Computed values

When the (110) face of CN4VZr4 (space group I4mm) (9.0 Å film) is calculated with r2SCAN+rVV10, the density of states within about 0.2 eV of the Fermi energy is 0.288 states/eV per atom, the spin polarization P close to the Fermi level is 31.60 % and the largest atomic spin magnetic moment is 1.685 μ_B.

We ran SCAN+rVV10 on a (001) slab of Ga3Mg2Pd2 (about 12 Å thick (on the ordered crystal's own axes)) and found that its work function is 4.2 eV.

When a neutral Sn vacancy (site 2 of 3) in Sn3Ge8C3 (space group Cm) (42-atom cell, from the pure elements) is calculated with HSE06 (remark: doubtful: it includes the strain energy of another functional's geometry), the E_f is 1.4 eV.

We ran PBEsol on a v_Cu^0 center in As2Cu2U (space group P-3m1) (30-atom cell, from the pure elements) and found that its E_f is 0.6 eV.

When Se (space group C2221) is calculated with rev-vdW-DF2, the mean atomic volume is 28 Å^3/atom. When Se (P21/c) is measured, the volume is 28.47 Å³/atom (173 K, diffraction).

When a two-dimensional crystal of Sb6Se4Te5 (space group C2/m) (1 layer) is calculated with rVV10, the effective mass of electrons is 0.11 m_e.

When Ga2Mn2Sn (space group P-3m1) is calculated with PBEsol, the formation energy from the elements is 0.0 eV per atom.

We ran SevenNet-l3i5 (machine-learned potential) on AlGaInP3 (space group Cmc21) and found that its bulk modulus K is 68 GPa.

We ran PBEsol on PtNi6Ge (space group P-6m2) and found that its lattice parameter a is 5.026 angstrom and its lattice parameter c is 4.141 angstrom.

When Rh6VW (space group P-6m2) is calculated with HSE06, the density of states within about 0.4 eV of the Fermi energy is 0.516 states/eV per atom.

We ran PBEsol on neutral antisite vanadium on the Rh sublattice in RhV7 (space group Im-3m) (32-atom cell) and found that its density of states within about 0.4 eV of the Fermi energy is 1.295 states/eV per atom.

We ran MEAM (force field) on the (10-10) face of CoTi5 (space group P63/mmc) (4.7 Å film) and found that its surface energy is 2.6 J/m2.

We ran GW (G0W0@PBEsol) on the (101) face of α-AlH4Na (9.0 Å film) (remark: doubtful) and found that its computed Eg is 7.2 eV.

We ran PBEsol on Ga2MnWO8 (space group Cmmm) and found that its largest atomic spin magnetic moment is 2.460 μ_B.

We ran r2SCAN+D4+SOC on the (100) face of AgPRb2S4 (space group P-1) (11.5 Å film) (remark: doubtful: it includes the strain energy of another functional's geometry) and found that its surface energy is 0.3 J/m2.

We ran OFR2 on a Hg_Zn center in Mg2O3Zn (space group P42/mmc) (1 in 8) (remark: doubtful: it includes the strain energy of another functional's geometry) and found that its ΔE_sub is 2.7 eV.